DFT results

GGA-PBEsol gives trigonal ordered Ga0.5Al0.5N [P3m1, no. 156] (+0.8% biaxial strain in the (0001) plane) a calculated electronic band gap of 2.70 eV.
PET-OMat-S (machine-learned potential) gives rhombohedral AlNi [R-3m, no. 166] (+0.8% biaxial strain in the (0001) plane) (remark: without LO-TO splitting) a highest phonon wavenumber at q = 0 (without LO–TO splitting) of 336 cm-1.
PBE+D3(BJ) predicts that trigonal AuBSe2 [P3m1, no. 156] (-4.5% biaxial strain in the (0001) plane) has a V/N of 17.5 Å3/atom.
PBE+D3(BJ) gives Sb2SeTe2 [R3m] (-0.8% biaxial strain in the (0001) plane) an elastic strain energy of 0.945 meV per atom and an average of the two in-plane principal stresses (tension taken as positive) of -0.623 GPa.
mBJ gives monoclinic ordered Mg0.5Zn0.5O [Cm, no. 8] a calculated electronic band gap of 3.80 eV. Experiment gives Mg0.5Zn0.5O (alloy) a band gap of 4.5 eV (film, metastable solid solution).
PBE+D3(BJ) predicts that hexagonal TaBiSe4 [P-6m2, no. 187] (-3% biaxial strain in the (0001) plane) has an average DOS within approximately ±0.2 eV of the Fermi level of 0.786 states/eV per atom, an elastic strain energy of 17.14 meV per atom and an average of the two in-plane principal stresses (tension taken as positive) of -3.814 GPa.
GGA-PBEsol predicts that orthorhombic TiGd2N3 [Immm, no. 71] (+2% biaxial strain in the (100) plane) has a calculated electronic band gap of 0.00 eV.
LDA gives orthorhombic ordered Zr0.5Ti0.5O2 [Cmmm, no. 65] (+0.8% biaxial strain in the (100) plane) a calculated Eg^dir of 2.202 eV. In the lab, unstrained Zr0.5Ti0.5O2 (alloy, Pbcn) shows a band gap of 3.65 eV (diffuse reflectance at room temperature).